r2SCAN predicts that Sr3MgN (No. 221) has a mean density of states in a window of roughly ±0.4 eV centred on EF of 0.753 states/eV per atom.

r2SCAN predicts that YLu7C3N (No. 8) has a mean density of states in a window of roughly ±0.4 eV centred on EF of 0.527 states/eV per atom and an energy of mixing ΔE_mix (reference states: Y8C3N and Lu8C3N, both in space group R-3m) of 2.491 meV per atom.

PBEsol gives Sb incorporated on the Ta sublattice in Hf2TaS4Te2 (No. 156) (1 in 4) a mean density of states in a window of roughly ±0.4 eV centred on EF of 0.332 states/eV per atom.

MS-B86bl predicts that S incorporated on the C sublattice (site 2 of 2) in TiMoC (No. 160) (1 in 8) has a mean density of states in a window of roughly ±0.4 eV centred on EF of 0.698 states/eV per atom.

MS0 predicts that TiNb2Sb (No. 131) has a mean density of states in a window of roughly ±0.4 eV centred on EF of 1.018 states/eV per atom.

optB86b-vdW gives Al incorporated on the Ga sublattice in Ti6Ga2P (No. 189) (1 in 6) a mean density of states in a window of roughly ±0.4 eV centred on EF of 1.007 states/eV per atom.

PBEsol predicts that Si incorporated on the Cu sublattice (site 1 of 2) in BaCu3O4 (No. 65) (1 in 12) (remark: doubtful: the moment doesn't fit the electron count, so bands are partly filled on this k-mesh) has a mean density of states in a window of roughly ±0.4 eV centred on EF of 0.334 states/eV per atom, a spin polarization around the Fermi energy of -15.35 %, a total spin moment ms of the cell of 2.357 Bohr magnetons and a highest spin moment of any atom of 0.296 Bohr magnetons.

LDA predicts that a neutral vacant Y site in YAu2GaAl (No. 129) (30-atom cell) has a mean density of states in a window of roughly ±0.4 eV centred on EF of 0.454 states/eV per atom.

r2SCAN predicts that Hf incorporated on the Yb sublattice in YbPdTl (No. 157) (1 in 9) (remark: doubtful: the average over energy may be far from the value at the Fermi level itself, and can even change the other way) has a mean density of states in a window of roughly ±0.4 eV centred on EF of 3.461 states/eV per atom.

r2SCAN+rVV10 gives a neutral vacant Ge site in Ni3GeSi2 (No. 11) (24-atom cell) a mean density of states in a window of roughly ±0.4 eV centred on EF of 0.254 states/eV per atom.

LDA gives a neutral Mo vacancy in HfTa2MoC4 (I-4m2) (32-atom cell) a mean density of states in a window of roughly ±0.4 eV centred on EF of 0.321 states/eV per atom.

LDA predicts that 4H hexagonal Ag has a mean density of states in a window of roughly ±0.4 eV centred on EF of 0.283 states/eV per atom.

rVV10 gives ZrPt2Se3Te3 (No. 8) a mean density of states in a window of roughly ±0.4 eV centred on EF of 0.331 states/eV per atom.

PBEsol predicts that Pt incorporated on the Ga sublattice in Ti2GaC MAX phase (1 in 8) has a mean density of states in a window of roughly ±0.4 eV centred on EF of 0.484 states/eV per atom.

HSE06 gives a neutral Sb interstitial in HfZr3Sb2As2 (P3m1) (32-atom cell) a mean density of states in a window of roughly ±0.4 eV centred on EF of 0.325 states/eV per atom.

SOGGA gives LaCu4AsP2 (No. 129) a mean density of states in a window of roughly ±0.4 eV centred on EF of 0.190 states/eV per atom.

PBEsol gives a neutral Ge-on-As antisite in La4GeAsS2 (P2/m) (32-atom cell) a mean density of states in a window of roughly ±0.4 eV centred on EF of 0.333 states/eV per atom.

r2SCAN gives CaFeO3 (No. 62) a mean density of states in a window of roughly ±0.4 eV centred on EF of 0.184 states/eV per atom, a spin polarization around the Fermi energy of 6.72 % and a highest spin moment of any atom of 3.259 Bohr magnetons. In experiments on it, the ordered moment is 3.5 μB (for Fe, the larger of two Fe moments, in a spiral model, at 15 K, by neutron diffraction, on a powder).

HSE06 predicts that SrPd2Ga3 (No. 191) has a mean density of states in a window of roughly ±0.4 eV centred on EF of 0.394 states/eV per atom.

PBEsol predicts that the neutral Ga self-interstitial in Ti3GaC (No. 65) (30-atom cell) (remark: doubtful: the average over energy may be far from the value at the Fermi level itself, and can even change the other way) has a mean density of states in a window of roughly ±0.4 eV centred on EF of 0.650 states/eV per atom.

vdW-DF-C09 gives a neutral Mg antisite on the Al site in CaMgAl (No. 12) (36-atom cell) a mean density of states in a window of roughly ±0.4 eV centred on EF of 0.573 states/eV per atom.

rMS-RPBEl gives Hf4IrAu (P4/mmm) a mean density of states in a window of roughly ±0.4 eV centred on EF of 0.569 states/eV per atom.

r2SCAN+rVV10 predicts that a neutral Sb antisite on the Te site (next to 3 Sb and 3 Sn) in SnSbTe3 (No. 2) (30-atom cell) has a mean density of states in a window of roughly ±0.4 eV centred on EF of 0.421 states/eV per atom.

r2SCAN+SOC predicts that C incorporated on the P sublattice in CaRhP (No. 198) (1 in 8) has a mean density of states in a window of roughly ±0.4 eV centred on EF of 0.354 states/eV per atom.

HSE06 predicts that Nb2Mo8CuPtAl4 (Cm) has a mean density of states in a window of roughly ±0.4 eV centred on EF of 0.420 states/eV per atom.

r2SCAN+SOC gives Cd incorporated on the Ag sublattice in Sr6AgCu (No. 163) (1 in 4) a mean density of states in a window of roughly ±0.4 eV centred on EF of 0.925 states/eV per atom.

HSE06 predicts that a neutral vacant Ni site (next to 2 Au, 3 Bi, 3 In and 6 Ni) in Ni3AuInBi (No. 156) (36-atom cell) has a mean density of states in a window of roughly ±0.4 eV centred on EF of 0.366 states/eV per atom.

PBEsol gives a neutral vacant As site (site 1 of 3) in La4As3Se (No. 13) (32-atom cell) a mean density of states in a window of roughly ±0.4 eV centred on EF of 0.407 states/eV per atom.

r2SCAN+SOC gives W3ReSe7Te (No. 6) a mean density of states in a window of roughly ±0.4 eV centred on EF of 0.211 states/eV per atom.

PBEsol gives Ni incorporated on the Pd sublattice in PdAu2Zn5 (No. 12) (1 in 4) a mean density of states in a window of roughly ±0.4 eV centred on EF of 0.242 states/eV per atom.

r2SCAN gives Ga incorporated on the Si sublattice (next to 5 Ir and 4 Ta) in TaIrSi (No. 11) (1 in 12) a mean density of states in a window of roughly ±0.4 eV centred on EF of 0.370 states/eV per atom.

HISS predicts that S substituting for Se (site 2 of 2) in Ba4Se2IBr (P2/m) (1 in 8) has a mean density of states in a window of roughly ±0.4 eV centred on EF of 0.406 states/eV per atom.